First-principles data

With PBE+D4, we obtain for zinc-blende ZnS in F-43m (+3.6% shear strain between [001] and [110]) a calculated band gap of 2.00 eV. In the lab, unstrained ZnS (zincblende, F-43m) shows a band gap of 3.68 eV (300 K).
Calculations on SnSi5C6 in P3m1 (biaxially strained by +0.75% in the (0001) plane) with GGA-PBE yield a lattice constant a of 3.200 Å, a lattice constant c of 15.65 Å, a density of 3.962 g/cm³, a mean distance to the nearest neighbour of 1.910 Å, a shortest distance from C to its first shell of neighbours of 1.858 Å and a longest distance from C to its first shell of neighbours of 2.067 Å.
Calculations on AgZn2Sn in F-43m with GGA-PBE yield a mean Fermi velocity of 11.09 10⁵ m/s.
Calculations on ordered Cd0.5Zn0.5S in P3m1 (biaxially strained by -1.2% in the (10-10) plane) with mBJ yield a hole mass (harmonic mean over directions) of 0.842 m_e.
With LDA, we obtain for CdZn5S3Se3 in Cm (biaxially strained by +1.5% in the (100) plane) an electron effective mass of 0.12 m_e.
Calculations on calcite-type ZnCO3 (biaxially strained by -0.8% in the (0001) plane) with GGA-PBEsol yield a volume of 9.2 Å³/atom. In experiments on unstrained ZnCO3 (R-3c), the volume is 9.39 Å³/atom (diffraction).
Calculations on Sn3SiGe5C9 in P31m (biaxially strained by +2% in the (0001) plane) with GGA-PBEsol yield a volume of 13.5 Å³/atom.
With MACE-MPA-0 (machine-learned potential), we obtain for zinc-blende CdS in F-43m (remark: doubtful: it includes the strain energy of another functional's geometry) a formation energy of -0.63 eV/atom. In the lab, it shows a formation enthalpy of -148 kJ/mol (give or take 0.022, at 298 K, by oxide melt solution calorimetry).